Co₂Ni₂GeSi (space group P4mm, no. 99) by r2SCAN meta-GGA (remark: doubtful) -> mean atomic volume 12 Å³/atom
Sn₂Pt₂S₃Se₅ (space group Pm, no. 6) by r2SCAN+rVV10 -> mean atomic volume 23 Å³/atom
Pb₃HgSSe₃ (space group Cm, no. 8) by HISS -> mean atomic volume 29 Å³/atom
CaNiSi2 (space group P63/mmc) by DFT (PBEsol) -> mean atomic volume 17 Å³/atom
CaF₂ (space group Fm3̄m, no. 225), (110) in-plane biaxial strain of +3% by DFT-LDA -> mean atomic volume 13 Å³/atom; vs measured: unstrained CaF2 (Fm-3m): volume = 13.58 Å³/atom (diffraction)
Ti₂WMoS₈ (space group Imm2, no. 44) by rev-vdW-DF2 -> mean atomic volume 18 Å³/atom
Co₇Pd (space group P6̄m2, no. 187) by MACE-MPA-0 (machine-learned potential) -> mean atomic volume 12 Å³/atom
NbTe (space group P63/mmc) by AM05 -> mean atomic volume 21 Å³/atom
Mn₂Ru₄SiGe (space group P4/mmm, no. 123) by SevenNet-0 (machine-learned potential) -> mean atomic volume 13 Å³/atom
La₃LuCo₄Sn₂ (space group Amm2, no. 38), 3 GPa by DFT (PBEsol) -> mean atomic volume 20 Å³/atom
Li₂PbSi (space group F4̄3m, no. 216) by DFT (PBEsol) -> mean atomic volume 20 Å³/atom
WTa6 (space group I4/mmm) by r2SCAN meta-GGA -> mean atomic volume 18 Å³/atom
IrIn₄ (space group Im3̄m, no. 229) by DFT-LDA -> mean atomic volume 23 Å³/atom
C2H6N4Se2 (space group P21/c), +1.5% biaxial strain in the (001) plane by rVV10 -> mean atomic volume 12 Å³/atom
NaBaVF₆ (space group P312, no. 149) by DFT-LDA -> mean atomic volume 15 Å³/atom
Zn₂Hg₂STe₃ (space group P3m1, no. 156) by r2SCAN meta-GGA -> mean atomic volume 30 Å³/atom
BaLa₂MgS₅ (space group I4/mcm, no. 140), uniaxial strain ε = +1% along [110] by r2SCAN meta-GGA -> mean atomic volume 25 Å³/atom
AgBa₂Fe₂N₃ (space group Cc, no. 9) by HSE06 hybrid DFT -> mean atomic volume 18 Å³/atom
In3GaSb4 (space group I-42m), +1% uniaxial strain along [110] by r2SCAN meta-GGA -> mean atomic volume 34 Å³/atom
NbFe₂B₄ (space group Immm, no. 71) by SevenNet-0 (machine-learned potential) -> mean atomic volume 9 Å³/atom
TiVMn₄ (space group P3̄m1, no. 164) by SevenNet-0 (machine-learned potential) -> mean atomic volume 12 Å³/atom
CuAuInAlTe₄ (space group I4̄, no. 82), (110) in-plane biaxial strain of -1.6% by HSE06 hybrid DFT -> mean atomic volume 30 Å³/atom
PdCuSn₆ (space group R3̄, no. 148) by MACE-MPA-0 (machine-learned potential) -> mean atomic volume 24 Å³/atom
Sc8SeS5Te6 (space group Pm) by r2SCAN+D3(BJ) -> mean atomic volume 25 Å³/atom
C₇H₃F₂P (space group P2₁/m, no. 11) by rVV10 -> mean atomic volume 13 Å³/atom
Ta₈Mo (space group I4/mmm, no. 139) by DFT (PBEsol) -> mean atomic volume 17 Å³/atom
FeCo2Ga (space group Fm-3m), at 4.5 GPa by SevenNet-0 (machine-learned potential) -> mean atomic volume 11 Å³/atom; vs measured: FeCo2Ga (Fm-3m) at ambient pressure: volume = 11.80 Å³/atom (diffraction)
Cd₈S₃O₂SeTe₂ (space group Pmm2, no. 25) by SevenNet-l3i5 (machine-learned potential) -> mean atomic volume 26 Å³/atom
Al₄PAs₃ (space group Amm2, no. 38) by GFN1-xTB (tight binding) -> mean atomic volume 22 Å³/atom
CuFeBr2I2 (space group P1), +2% biaxial strain in the (010) plane by HSE06 hybrid DFT -> mean atomic volume 38 Å³/atom
Fe₂NiAl₃ (space group P4/mmm, no. 123) by DFT (PBEsol) -> mean atomic volume 12 Å³/atom
C₄H₉PO₄Se (space group Pc, no. 7), 4 GPa by r2SCAN+rVV10 -> mean atomic volume 9 Å³/atom